Task: estimate the revPBE result for CGe3 in P-4m2, no. 115.
Answer: atomic volume 18 Å³/atom

When unstrained FeSO4 (Pnma) is measured, the volume is 11.81 Å³/atom (293 K, diffraction).
Q: What does MACE-MPA-0 (machine-learned potential) give for beta-iron(II) sulphate (+3% uniaxial strain along [001])?
A: The atomic volume is 13 Å³/atom.

Q: What does PET-MAD-S 1.6 (machine-learned potential) give for Ge7Si in Pmm2, no. 25 (-1.5% biaxial strain in the (100) plane)?
A: The atomic volume is 22 Å³/atom.

Q: What does PBEsol give for GeSSe in Pc?
A: The atomic volume is 25 Å³/atom.

Experimentally, unstrained GeTe (Fm-3m) has a volume of 26.81 Å³/atom (diffraction).
Task: estimate the MACE-MPA-0 (machine-learned potential) result for cubic germanium(II) telluride in Fm-3m, no. 225 (+3% biaxial strain in the (001) plane).
Answer: atomic volume 29 Å³/atom

Q: What does PBEsol give for NbTi in Cmmm, no. 65?
A: The atomic volume is 17 Å³/atom.

Q: What does r2SCAN give for 211 MAX phase vanadium aluminium carbide (-1% biaxial strain in the (0001) plane)?
A: The atomic volume is 12 Å³/atom.

Q: What does PBE give for HgSnAsBi in R3m (at 2 GPa)?
A: The atomic volume is 34 Å³/atom.

Measurements on unstrained BiTe (P-3m1) find a volume of 33.94 Å³/atom (diffraction).
Q: What does LDA give for bismuth monotelluride in P-3m1, no. 164 (-1.2% biaxial strain in the (0001) plane)?
A: The atomic volume is 33 Å³/atom.

Q: What does SevenNet-0 (machine-learned potential) give for LaNiSi in I41md, no. 109?
A: The atomic volume is 20 Å³/atom.

Q: What does PET-MAD-S 1.6 (machine-learned potential) give for Li9Sn4 in P63/mmc, no. 194 (-0.8% biaxial strain in the (0001) plane)?
A: The atomic volume is 19 Å³/atom.

Experiment gives NiSi (Pnma) a volume of 12.10 Å³/atom (diffraction).
Q: What does SevenNet-0 (machine-learned potential) give for B20 NiSi in P213?
A: The atomic volume is 11 Å³/atom.

In the lab, unstrained FeNi (P4/mmm) shows a volume of 11.49 Å³/atom (diffraction).
Q: What does PBE give for FeNi in Cm, no. 8 (-2% biaxial strain in the (001) plane)?
A: The atomic volume is 11 Å³/atom.

Q: What does GFN1-xTB (tight binding) give for Ge8Si3Sn3 in Cm, no. 8 (+2.25% uniaxial strain along [001])?
A: The atomic volume is 25 Å³/atom.

Q: What does PBE+D3(BJ) give for S3SeW2 in R3m, no. 160?
A: The atomic volume is 18 Å³/atom.

Q: What does PET-OMat-S+D3(BJ) (machine-learned potential) give for In3GaSe4 in Pm (-3.6% uniaxial strain along [100])?
A: The atomic volume is 28 Å³/atom.

Task: estimate the PBE result for Mn2NiO6Sn in R3, no. 146 (remark: not the ground state).
Answer: atomic volume 11 Å³/atom

In experiments on unstrained MoB (I41/amd), the volume is 10.23 Å³/atom (diffraction).
Task: estimate the LDA result for molybdenum monoboride in I41/amd, no. 141 (-3.6% biaxial strain in the (110) plane).
Answer: atomic volume 10 Å³/atom

In experiments on PtZn (P4/mmm), the volume is 14.40 Å³/atom (diffraction).
Task: estimate the r2SCAN+rVV10 result for PtZn in Pm-3m, no. 221.
Answer: atomic volume 14 Å³/atom

Q: What does PBEsol give for AlMo2N3 in Immm, no. 71 (at 8 GPa)?
A: The atomic volume is 9 Å³/atom.

Q: What does GFN1-xTB (tight binding) give for GeSi2N4 in P21/m (at 10 GPa)?
A: The atomic volume is 11 Å³/atom.

Task: estimate the r2SCAN result for H2NbO6Ta in R-3, no. 148.
Answer: atomic volume 9 Å³/atom

In experiments on CaIrO3 (Cmcm), the volume is 11.31 Å³/atom (205 K, diffraction).
Task: estimate the PET-OMat-S (machine-learned potential) result for calcium iridate in Cmcm, no. 63.
Answer: atomic volume 12 Å³/atom

Task: estimate the PBE result for CdCoIn4 in I4/mcm, no. 140.
Answer: atomic volume 22 Å³/atom